First-principles data

Sc3ZrCu2 [P4/mmm], -1.2% biaxial strain in the (001) plane; GGA-PBEsol; cell volume per atom 18 A^3/atom
Cs2Ag2HfSe4 [C222]; rev-vdW-DF2; cell volume per atom 32 A^3/atom
Mo6PtCu [Pm-3]; EAM (force field); cell volume per atom 16 A^3/atom
HfTaMo2C4 [Cmmm]; MS0; cell volume per atom 11 A^3/atom
Rb2LiAlF6 [Fm-3m]; GGA-PBEsol; cell volume per atom 13 A^3/atom
MgZn2SSe2 [I-4m2]; BEEF-vdW; cell volume per atom 24 A^3/atom
PoGa2S4 [I4/m], +2.4% equibiaxial strain in (001); r²SCAN; cell volume per atom 26 A^3/atom
chalcopyrite CuGaSe2; optB88-vdW; cell volume per atom 23 A^3/atom; vs experimental value: volume = 21.76 Å³/atom (293 K, diffraction)
Y3GaSe2 [Immm], -1% equibiaxial strain in (001); HSE06; cell volume per atom 24 A^3/atom
TaVGa [Imma]; GGA-PBEsol; cell volume per atom 15 A^3/atom
BaAgBr6 [R-3m]; HSE06; cell volume per atom 33 A^3/atom
Ba2AsCl [P4/mmm]; r²SCAN; cell volume per atom 36 A^3/atom
V2AlC MAX phase [P63/mmc], -1% axial strain in the [11-20] direction; LDA; cell volume per atom 11 A^3/atom
CdZn3S3Te [P3m1], +1.5% axial strain in the [1-100] direction; GGA-PBEsol; cell volume per atom 23 A^3/atom
Ir2In2B [Immm]; MACE-MPA-0 (machine-learned potential); cell volume per atom 16 A^3/atom
BaSrNBr [R3m]; vdW-DF; cell volume per atom 28 A^3/atom
LaCoAl [C2/m]; GGA-PBEsol; cell volume per atom 19 A^3/atom
MgCdZnS3 [R3m], +1% axial strain in the [11-20] direction; SevenNet-0 (machine-learned potential); cell volume per atom 23 A^3/atom
HgGa4P4Se [R3m]; r2SCAN+D3(BJ); cell volume per atom 21 A^3/atom
InGa2AlAs4 [I-42m]; GGA-PBEsol; cell volume per atom 24 A^3/atom
GaAl2P3 [P3m1], at 2 GPa; GFN1-xTB (tight binding); cell volume per atom 21 A^3/atom
ScPdP [F-43m]; vdW-DF-cx; cell volume per atom 18 A^3/atom
ZnCd3Se2Te2 [Amm2]; r²SCAN; cell volume per atom 30 A^3/atom
ScZn2Ga [P4/mmm]; r²SCAN; cell volume per atom 16 A^3/atom
Nb4InC2Te [P-6m2]; GGA-PBEsol; cell volume per atom 16 A^3/atom
Ca2AuPd [P4/mmm]; LAK; cell volume per atom 24 A^3/atom
HfS2 [R-3m], +1% axial strain in the [0001] direction; SevenNet-l3i5+D3(BJ) (machine-learned potential); cell volume per atom 22 A^3/atom
Rh2O3(II)-type Ga2O3; GGA-PBEsol; cell volume per atom 9 A^3/atom; vs experimental value: Ga2O3 (C2/m): volume = 10.44 Å³/atom (273 K, diffraction)
Ru3CuAl4 [P4/mmm]; r2SCAN+SOC; cell volume per atom 13 A^3/atom
Ba3Au2Zn2As4 [P-3m1], +3% axial strain in the [1-100] direction; SevenNet-l3i5 (machine-learned potential); cell volume per atom 27 A^3/atom
BaCd2Sb [P4mm]; HISS; cell volume per atom 33 A^3/atom
Au2ZnSiS4 [I-42m]; WC; cell volume per atom 20 A^3/atom